Calculated properties

Calculations on the (101) surface of MgS (space group P42/mnm) (10.5 Å film) with HSE12 yield a calculated VBM–CBM gap of 4.5 eV.
With HSE12, we obtain for the Sc_Ti defect in Ti2Co3Ni (space group R-3m, #166) (1 out of 8) a spin polarisation near the Fermi level of -7.22 %, a net magnetic moment of the simulation cell (spin only) of 9.569 Bohr magnetons and a maximum spin magnetic moment on a single atom of 1.998 Bohr magnetons.
With PBEsol+DMFT, we obtain for Ni2CuSb (space group Fm-3m, #225) a largest paramagnetic-state d-shell local moment at long times of 0.050 Bohr magnetons, a largest instantaneous d-shell magnetic moment of 0.919 Bohr magnetons and a quasiparticle mass enhancement of 1.236.
With r2SCAN, we obtain for a Cs2K2OsO4(010) slab (space group C2/m, #12) (film 9.6 angstroms in thickness) a valence band maximum below the vacuum level of 2.5 eV.
Calculations on a TiNbSb(001) slab (space group P4/nmm, #129) (film 17.6 angstroms in thickness) with r2SCAN yield a work function φ of 3.8 eV.
Calculations on the neutral V_Ba defect in BaSr2S3 (space group P-3m1, #164) (24-atom host supercell) with SCAN+rVV10 (remark: doubtful: the moment doesn't fit the electron count, so bands are partly filled on this k-mesh) yield a net magnetic moment of the simulation cell (spin only) of 1.669 Bohr magnetons and a maximum spin magnetic moment on a single atom of 0.131 Bohr magnetons.
With HSE12s, we obtain for the neutral V_La defect (site 1 of 3) in La5YIn6 (space group C2/m, #12) (24-atom host supercell) a DOS within ~0.4 eV of EF of 0.632 states/eV per atom.
Calculations on Zn substituting for Pd in La5PdCu2 (space group Fmmm) (1 in 4) with HSE06 yield a ΔE_sub of 1.2 eV.
With HSEsol, we obtain for an YTaN2O(110) slab (space group Pmc21, #26) (film 12.5 angstroms in thickness) a calculated minimum direct band gap of 3.492 eV. Measurements on bulk YTaN2O (alloy, Pnma) find a band gap of 2.1 eV (diffuse reflectance).
With PBEsol+DMFT, we obtain for VSn2 (space group P6222, #180) a largest paramagnetic-state d-shell local moment at long times of 0.812 Bohr magnetons, a largest instantaneous d-shell magnetic moment of 2.185 Bohr magnetons and a quasiparticle mass enhancement of 1.742.
With PBEsol, we obtain for Al4N2AsP (space group Cc, #9) a formation enthalpy of -0.7 eV per atom.
With PBEsol, we obtain for a Sr2Cu2HfSe5(010) slab (space group C2/m, #12) (film 6.0 angstroms in thickness) a work function φ of 4.2 eV.
With PBEsol, we obtain for the Sb_Mg defect in MgSiO3 post-perovskite (1 out of 12) a net magnetic moment of the simulation cell (spin only) of 1 Bohr magnetons and a maximum spin magnetic moment on a single atom of 0.196 Bohr magnetons.
Calculations on the Cl_Br defect (site 2 of 2) in ScTl2InBr6 (space group R3, #146) (1 out of 18) with HISS yield a calculated largest energy gap near the Fermi level of 3.851 eV and a calculated gap between the highest occupied and lowest unoccupied levels of 3.851 eV.
Calculations on Br substituting for Te in La2NTe (space group Cccm) (1 in 8) with LDA yield a DOS within ~0.4 eV of EF of 0.533 states/eV per atom.
With LDA, we obtain for a Ga3NPSb(11-20) slab (space group P3m1, #156) (film 5.6 angstroms in thickness) a valence band maximum below the vacuum level of 4.9 eV.
With r2SCAN+D3(BJ), we obtain for the neutral H_i defect in YRhGe (space group Pnma, #62) (24-atom supercell, elemental reference states) a formation enthalpy of -0.2 eV.
Calculations on the neutral Te_Se defect (site 1 of 4) in Cd6SSe4Te (space group Cm, #8) (36-atom supercell, elemental reference states) with r2SCAN+SOC (remark: doubtful: it includes the strain energy of another functional's geometry) yield a formation enthalpy of 0.6 eV.
Calculations on a Ca4Mg(110) slab (space group P-421c, #114) (film 14.9 angstroms in thickness) with r2SCAN yield a DOS within ~0.2 eV of EF of 1.169 states/eV per atom.
With mBJ, we obtain for Li5AgO4 (space group C2/m, #12) a photon energy at which the absorption coefficient reaches 10 μm⁻¹ of 2.968 eV, a reflectivity at 589 nm of 13.39 %, an index of refraction at 589 nm of 2.154, an extinction coefficient at 589 nm of 0.000, an index of refraction at 193 nm of 1.438 and an extinction coefficient at 193 nm of 0.055.
Calculations on a neutral Ti vacancy (site 3 of 4) in HfZrTi4N6 (space group P3m1) (48-atom cell) with r2SCAN+SOC yield a DOS within ~0.4 eV of EF of 0.354 states/eV per atom.
Calculations on CoAu5Sn2 (space group Pm, #6) with HISS yield a total magnetic moment per atom of 0.2 μB per atom.
With r2SCAN, we obtain for Mo substituting for Ti (next to 6 Al and 6 Ti) in TiAl (space group Pmma) (1 in 16) a DOS within ~0.4 eV of EF of 0.889 states/eV per atom.
With HSE06, we obtain for Sr3Ni (space group P6322, #182) (remark: doubtful: the average over energy may be far from the value at the Fermi level itself, and can even change the other way) a DOS within ~0.4 eV of EF of 0.564 states/eV per atom.